First-principles data

GGA-PBEsol predicts that copper(II) sulfide (P42/mmc) has a length of lattice vector a of 3.424 angstrom, a c-axis lattice parameter of 5.928 angstrom, a density of 4.569 g/cc, a mean distance to the closest neighbouring atom of 2.264 angstrom, a shortest S–X distance (X in the first shell) of 2.264 angstrom and a longest S bond length in the first coordination shell of 2.264 angstrom. In experiments on CuS (covellite, P63/mmc), the density is 4.682 g/cm³ (X-ray).
rigid-ion Morse (force field) gives MgZnGeO4 (I212121) (remark: without LO-TO splitting) a top zone-centre optical mode of 878 cm-1.
rVV10 gives a nanosheet of SnPtS2Se2 (in-plane ε_xx = ε_yy = +1.2%) (remark: doubtful) a conduction band minimum below the vacuum level of 5.16 eV.
LDA predicts that La3Sc2N5 (C2/m) (at 3 gigapascals) has a calculated band gap E_g of 0.00 eV.
GGA-PBE gives VWO5 (Pmn21) (on the lattice of SnWO5) a net magnetization of 0.13 Bohr magnetons per atom.
LDA gives Cs2LiVS4 (Fddd) a volume of 27.6 A^3/atom. Measurements on it find a volume of 29.98 Å³/atom (diffraction).
GGA-PBE gives AuMnC2O6 (R-3) (remark: doubtful: it includes the strain energy of another functional's geometry) a formation energy per atom of -1.03 eV atom⁻¹.
LDA predicts that W3Ge2Si4 (I4/mmm) (ε_biax = +2.25% in the (001) plane, all other strains zero) has a DOS near E_F (about ±0.2 eV) of 0.151 states/eV per atom.
GFN1-xTB (tight binding) predicts that In5AlP6 (P-4m2) has a G_VRH of 26.86 GPa, a VRH Young's modulus of 71.35 GPa, a single-crystal elastic constant C11 of 110.9 GPa, a single-crystal elastic constant C12 of 41.58 GPa, a single-crystal elastic constant C13 of 57.15 GPa and a single-crystal elastic constant C33 of 88.90 GPa.
r²SCAN predicts that barium titanate (I4/m) (-2% (001) biaxial strain) has a lattice strain Δd/d_0 of the (001) planes of 1.458 %.
PET-MAD-S 1.6 (machine-learned potential) predicts that klockmannite CuSe (P63/mmc) (+3% biaxial strain in the (0001) plane) has a volume of 20.8 A^3/atom. When unstrained CuSe (P63/mmc) is measured, the volume is 19.31 Å³/atom (diffraction).
GGA-PBEsol gives lithium hexafluorophosphate (R-3) a calculated band gap E_g of 7.83 eV.
r²SCAN predicts that Cr2Tl (I4/mmm) has a formation energy per atom of 0.79 eV atom⁻¹.
WC gives Si3CGe2 (Cm) a DOS near E_F (about ±0.4 eV) of 0.142 states/eV per atom.
PBE+D3 predicts that Na2GeO3 (Cmc21) has an electron effective mass m* of 0.43 m_e.
PW91 gives LaGa2 (P6/mmm) a bulk modulus B_0 of 68 GPa.
LDA gives wurtzite aluminum phosphide (P63mc) a static dielectric constant ε_0 of 10.6. Experimentally, AlP (F-43m) has a static permittivity of 9.8 (compilation).
revPBE gives rock-salt nickel oxide (remark: not the ground state) a net magnetization of 0.95 Bohr magnetons per atom.
GGA-PBE gives MnP-type NiSi (Pnma) (+2.25% shear strain between [100] and [010]) a mean distance to the closest neighbouring atom of 2.287 angstrom, a shortest Si–X distance (X in the first shell) of 2.287 angstrom and a longest Si bond length in the first coordination shell of 2.696 angstrom.
vdW-DF-C09 gives orthorhombic NiGe (Pnma) (+3% biaxial strain in the (001) plane, other dimensions held) a calculated band gap E_g of 0.00 eV.
PET-OMat-S+D3(BJ) (machine-learned potential) gives As2SeTe2 (R-3m) a bulk modulus B_0 of 45 GPa.
GGA-PBEsol gives FePtNi2 (Pmma) (+2.4% uniaxial strain along [100]) a calculated band gap E_g of 0.00 eV.
SevenNet-0 (machine-learned potential) gives Pb2ZrNbO6 (P4/mmm) (+1% (001) biaxial strain) a volume of 14.6 A^3/atom.
GGA-PBEsol predicts that BiP6 (C2/m) (+0.5% uniaxial strain along [001]) has a DOS near E_F (about ±0.2 eV) of 0.406 states/eV per atom, a strain energy per atom of 0.042 meV/atom and a uniaxial stress (tension positive) of 0.218 GPa.
HSE06@PBE predicts that RbNbO3 (Amm2) (on the lattice of KNbO3) has a calculated band gap E_g of 3.78 eV.
GGA-PBE gives H4NiO2BrCl (Cm) a formation energy per atom of -0.83 eV atom⁻¹.
GGA-PBEsol gives hcp Ni (P63/mmc) a DOS near E_F (about ±0.2 eV) of 1.960 states/eV per atom, an average band velocity magnitude at E_F of 2.183 10⁵ m/s, a spin polarisation of the electronic states near the Fermi level of -83.32 %, a largest on-site spin moment of 0.686 μB and an E − E_fcc of 26.91 meV/atom. Experiment gives Ni (Fm-3m) an ordered moment of 0.6 μB (for Ni, reduced to saturation at 0 K).
PET-OMat-S (machine-learned potential) gives PbZnTe2 (P-4m2) a formation energy per atom of -0.29 eV atom⁻¹.
r²SCAN gives wurtzite MgO (P63mc) (on the lattice of ZnO) a bulk modulus B_0 of 126 GPa. Experiment gives unstrained MgO (Fm-3m) a bulk modulus of 162.8 GPa (298 K, isothermal).
LDA predicts that scheelite-type barium molybdate (I41/a) (remark: doubtful: it includes the strain energy of another functional's geometry) has a formation energy per atom of -2.86 eV atom⁻¹. Experimentally, it has a formation enthalpy of -372.4 kcal/mol (298 K).
GGA-PBEsol predicts that YAl7N8 (P4/mmm) (at 4.5 gigapascals) has a volume of 9.2 A^3/atom.
GGA-PBE predicts that Pb2TiSnO6 (Pmm2) has a formation energy per atom of -1.82 eV atom⁻¹.